First-principles data

Q: What does r2SCAN give for GaCuS2 (space group R-3m)?
A: The E_form is -0.49 eV per atom.

Q: What does r2SCAN give for Zn₃Hg₂S₄Te (space group Imm2, No. 44) (+0.8% biaxial strain in the (001) plane)?
A: The strain energy E_s is 0.582 meV atom⁻¹ and the average in-plane normal stress (+ tensile, − compressive) is 0.516 GPa.

Q: What does MACE-MPA-0 (machine-learned potential) give for Ru₂Co₃Si₁₀ (space group R-3m, No. 166) (at 10 GPa)?
A: The cell volume per atom is 13.1 Å^3/atom.

Task: estimate the PBEsol+DMFT result for Rh2ZnCoBi8 (space group I4/mmm).
Answer: long-time d-shell moment in the paramagnet (maximum over sites) 0.293 μ_B, max. instantaneous d moment 1.421 μ_B and quasiparticle mass renormalization 1.180

Task: estimate the SevenNet-0 (machine-learned potential) result for BaMgAu (space group P-62m, No. 189) (remark: doubtful: it relaxed to a cell whose proportions differ from the given one's by over 8%).
Answer: elastic constant C44 16.77 GPa, Poisson's ratio (Voigt–Reuss–Hill average) 0.366, polycrystalline longitudinal sound velocity 2.423 km s⁻¹, isotropic aggregate V_S 1.115 km s⁻¹ and elastic Debye temperature θ_D 120.2 K

Q: What does r2SCAN give for iron(II) sulfide (space group P6₃/mmc, No. 194)?
A: The electronic density of states near the Fermi level (within about 0.2 eV) is 0.807 states/eV per atom, the polycrystalline shear modulus in the Voigt-Reuss-Hill approximation is 99.54 GPa, the Hill Young's modulus E_H is 249.8 GPa, the elastic constant C11 is 292.3 GPa, the elastic constant C12 is 108.2 GPa and the elastic constant C13 is 96.59 GPa.

Task: estimate the PBEsol result for NiSn₈ (space group P-62m, No. 189) (remark: without LO-TO splitting).
Answer: highest-frequency Γ mode without LO–TO splitting 173 cm-1

Q: What does vdW-DF3-opt2 give for Zn₄Sn₃SiP₈ (space group C2, No. 5) (+2.4% biaxial strain in the (001) plane, other dimensions held)?
A: The theoretical energy gap is 0.70 eV.

Task: estimate the MACE-MPA-0 (machine-learned potential) result for PdCoSn (space group P4/nmm, No. 129).
Answer: E_form -0.15 eV per atom

Q: What does BEEF-vdW give for MgCoIr2B (space group P4/mmm)?
A: The cell volume per atom is 13.2 Å^3/atom.

Q: What does HSE06 give for TaMnNiRh (space group I-4m2, No. 119) (+1.5% uniaxial strain along [001]) (remark: doubtful: it relaxed to a cell whose proportions differ from the given one's by over 8%)?
A: The theoretical energy gap is 0.00 eV.

Task: estimate the PET-OMAD-S (machine-learned potential) result for Y3PSb2 (space group P-3m1) (-0.75% biaxial strain in the (0001) plane).
Answer: cell volume per atom 26.0 Å^3/atom

Task: estimate the N12-SX result for BaYCrNiO₅ (space group P4mm, No. 99).
Answer: magnetic moment 0.33 μB per atom

Task: estimate the vdW-DF-cx result for Ir₄CuZnGa₂ (space group P4/mmm, No. 123).
Answer: theoretical energy gap 0.00 eV

Q: What does PBEsol+DMFT give for VCu8 (space group I4/mmm) (+1.5% uniaxial strain along [001]) (remark: not the ground state)?
A: The long-time d-shell moment in the paramagnet (maximum over sites) is 2.664 μ_B and the max. instantaneous d moment is 3.038 μ_B.

Q: What does r²SCAN-L give for NiIn2AlO6 (space group R3) (remark: doubtful: it includes the strain energy of another functional's geometry)?
A: The E_form is -1.86 eV per atom.

Task: estimate the PBEsol+DMFT result for TiWMoSe6 (space group P3m1).
Answer: long-time d-shell moment in the paramagnet (maximum over sites) 0.037 μ_B and max. instantaneous d moment 1.765 μ_B

Q: What does r2SCAN give for Sc2In2P3F3 (space group C2)?
A: The theoretical energy gap is 0.73 eV.

Task: estimate the CHGNet 0.3.0 (machine-learned potential) result for chalcopyrite copper indium telluride (+2% biaxial strain in the (001) plane).
Answer: cell volume per atom 31.2 Å^3/atom
Measurements on unstrained CuInTe2 (I-42d) find a volume of 29.33 Å³/atom (diffraction).

Q: What does r2SCAN give for Sc₄CuSeS₂ (space group P2/m, No. 10)?
A: The E_form is -1.53 eV per atom.

Task: estimate the PBEsol result for W₄CuAgGa₂ (space group Pm, No. 6).
Answer: cell volume per atom 15.3 Å^3/atom

Q: What does AM05 give for ZrV₂Te₄ (space group C2/m, No. 12) (remark: doubtful: it includes the strain energy of another functional's geometry)?
A: The E_form is -0.45 eV per atom.

Task: estimate the r2SCAN result for BaSrNH (space group Cm) (-2% biaxial strain in the (010) plane).
Answer: length of lattice vector a 6.513 angstrom, unit-cell edge length b 11.55 angstrom, c-axis lattice parameter 6.587 angstrom, mass per unit volume 4.825 g/cm3, average nearest-neighbour interatomic distance 2.612 angstrom and shortest center-to-vertex distance in the N coordination polyhedron 2.539 angstrom

Task: estimate the PBEsol result for Ga2Al4P3Sb3 (space group Pmm2).
Answer: direction-averaged hole mass m_h (harmonic mean) 0.185 m_e and energy relative to the P-4m2 ordering with 22% unlike pairs 0.834 meV atom⁻¹

Q: What does TM give for NbCrP (space group P-62m, No. 189)?
A: The electronic density of states near the Fermi level (within about 0.2 eV) is 0.749 states/eV per atom and the maximum site-projected spin moment is 0.000 μ_B.

Task: estimate the r2SCAN result for Al₄GaN₄As (space group I-4m2, No. 119) (-1.5% uniaxial strain along [001]).
Answer: electronic density of states near the Fermi level (within about 0.2 eV) 0.097 states/eV per atom, strain energy E_s 1.145 meV atom⁻¹ and axial stress under uniaxial loading (tensile positive) -1.899 GPa

Task: estimate the LDA result for C₅N₄ (space group R3c, No. 161).
Answer: cell volume per atom 12.5 Å^3/atom

Q: What does PBEsol give for La₂CoNiCu₂Si₄ (space group P4mm, No. 99) (+3% biaxial strain in the (110) plane, other dimensions held) (remark: doubtful)?
A: The electronic density of states near the Fermi level (within about 0.2 eV) is 0.565 states/eV per atom.

Q: What does MACE-MPA-0 (machine-learned potential) give for Hg₂Be₃Se₃Te₂ (space group Cm, No. 8)?
A: The bulk modulus B is 57 GPa.

Q: What does PBEsol+DMFT give for MnIn₁₂ (space group Im-3, No. 204)?
A: The long-time d-shell moment in the paramagnet (maximum over sites) is 3.669 μ_B and the max. instantaneous d moment is 3.784 μ_B.

Task: estimate the MGGAC result for TiSn3SSe7 (space group Pm) (-1.6% biaxial strain in the (001) plane) (remark: doubtful: so small a gap may close between the k-points).
Answer: median optical transition energy 4.393 eV

Q: What does HSE06+D3(BJ) give for NbMo2Se4Te2 (space group P-6m2) (+1.6% uniaxial strain along [11-20], other dimensions held)?
A: The magnetic moment is 0.09 μB per atom.